DFT results

At the G0W0 from r2SCAN level, CsCuO2 in Immm (start: r²SCAN) shows a minimum direct G0W0 band gap (r2SCAN starting point) of 3.52 eV and a r2SCAN-based G0W0 direct–fundamental gap difference of 0.37 eV.

According to r2SCAN+rVV10, BaMn2P2 in I4/mmm has a maximum on-site magnetic moment of 3.66 Bohr magnetons, a μ_0M_s of 0.00 T and an energy of the lowest non-ferromagnetic order relative to the ferromagnetic state of -504 meV per magnetic atom. Experimentally, it has an ordered moment of 4.2 μB (for Mn, give or take 0.1, at a low temperature).

According to r2SCAN+rVV10, from the optical spectrum, Y2BiO2 in I4/mmm has a Drude plasma frequency of 4.85 eV.

At the the Bethe-Salpeter equation (on r2SCAN's bands, from G0W0's gap) level, SrAl(HF2)F4 in C2 (gap: G0W0) shows a theoretical first bright exciton energy (based on the G0W0 gap) of 10.63 eV.

According to r²SCAN, CsTl2F3 in I4/mmm has a net magnetization of 0.00 μ_B/atom.

At the r²SCAN level, Li2CaSi in Pmmn shows a ΔEf of -0.39 eV atom⁻¹.

At the r2SCAN+rVV10 level, CaB3C3 in P-62m shows a mass density of 2.17 g cm⁻³, an E_hull (compound itself excluded from the hull) of 165 meV/atom, an E_coh per atom of 6.51 eV atom⁻¹ and a total density of states (TDOS) at EF of 0.27 per eV per atom.

According to r²SCAN, CaBe2N2 in P-3m1 has a ΔEf of -1.18 eV atom⁻¹.

At the r²SCAN level, SrCa7Pd2 in C2/m shows a ⟨σ_abs⟩/V over the 700–1350 nm band for a small sphere in H₂O of 5.6 μm² per μm³ and a ⟨σ_abs⟩/V over the 400–700 nm band for a small sphere in H₂O of 59.9 μm² per μm³.

According to r2SCAN+rVV10, ZnTlP in P63/mmc has a ΔEf of -0.12 eV atom⁻¹.

According to r2SCAN+rVV10, from the Fermi surface, Li3Y2IrI4 in R-3m has an average plasma frequency of 1.16 eV.

According to r²SCAN, BaPtN in P42/mmc has a cell volume per atom of 21.0 Å³/atom.